Computed values

At the PBE0 level, Bi1 Cu1 O2 (No. 11) (under biaxial strain of -1.5% in the (001) plane) shows a calculated smallest direct gap of 2.859 eV. According to r2SCAN+D3(BJ), gallium oxybromide (GaOBr) (No. 59) has a m$_e$* of 0.29 m₀. At the HSE level, Zn4HgS2Te3 (Cm) shows an atomic volume of 26.2 Å³ per atom. At the OFR2 level, Ga1 Li1 O4 Zn2 (No. 121) shows a harmonic average of the effective mass of holes over crystal directions of 0.784 m₀. At the GGA-PBEsol level, Co2Pt (C2/m) (spins up-up-down-down) shows a largest single-site spin moment (m$_{max}$) of 1.426 μ_B, an energy relative to the state initialized with parallel spins of 199.7 meV per Co atom and a density of states within about 0.4 eV of the Fermi energy of 1.751 states/eV per atom. According to PBEsol+D3, RbAgC2 (P42/mmc) has a lowest optical phonon frequency at Γ (imaginary shown as negative) of 38.07 cm^-1. According to vdW-DF-C09, GeHfS2Te2 (P-3m1) has an atomic volume of 23.2 Å³ per atom. According to GGA-PBEsol, Co1 Fe5 Ni1 (No. 160) (under biaxial strain of +1.5% in the (10$\bar{1}$0) plane) (remark: doubtful) has an a of 2.423 Å, a lattice parameter c of 42.50 Å, a ρ$_{calc}$ of 9.057 g/cc, a mean nearest-neighbour distance of 2.423 Å, a shortest Co–neighbor distance in the first coordination shell of 2.423 Å and a longest Co bond length in the first coordination shell of 2.499 Å. According to B3PW91, chalcopyrite cadmium tin phosphide (No. 122) (under biaxial strain of +1% in the (100) plane) has a calculated smallest direct gap of 1.440 eV. Experiment gives unstrained CdSnP2 (chalcopyrite, I-42d) a band gap of 1.17 eV (direct, lowest interband transition A). According to r2SCAN+D3(BJ), C$_8$H$_{20}$Cu$_2$I$_2$N$_4$S$_4$ (No. 2) (under biaxial strain of -0.75% in the (010) plane) has an atomic volume of 12.0 Å³ per atom. In the lab, unstrained C8H20Cu2I2N4S4 (P-1) shows a volume of 12.75 Å³/atom (296 K, diffraction). According to TM, Hg3 Mg3 Se5 Te1 (No. 156) has an atomic volume of 28.5 Å³ per atom. At the rev-vdW-DF2 level, Mo2 Se4 Ta1 Te2 (No. 156) shows a calculated bandgap energy of 0.00 eV. At the GGA-PBEsol level, BaCuPS4 (I-4) (+3% biaxial strain in the (001) plane) shows an atomic volume of 25.3 Å³ per atom. According to r²SCAN, Cd1 Fe1 Mn1 (No. 62) (remark: without LO-TO splitting) has a highest Γ-point phonon frequency of 230 cm^-1. According to LDA, 1T-titanium disulfide (No. 164) (sheared by +1.5% between the [1$\bar{1}$00] and [11$\bar{2}$0] axes) has a density of states within about 0.2 eV of the Fermi energy of 0.224 states/eV per atom, a mean Fermi speed of 3.731 10⁵ m/s, an elastic strain energy of 0.773 meV per atom and a shear stress τ of 0.955 GPa. At the GGA-PBEsol level, SrNiSeO6 (P312) (remark: doubtful) shows an average ε$_∞$ of 5.997 and a directionally averaged long-wavelength refractive index of 2.449.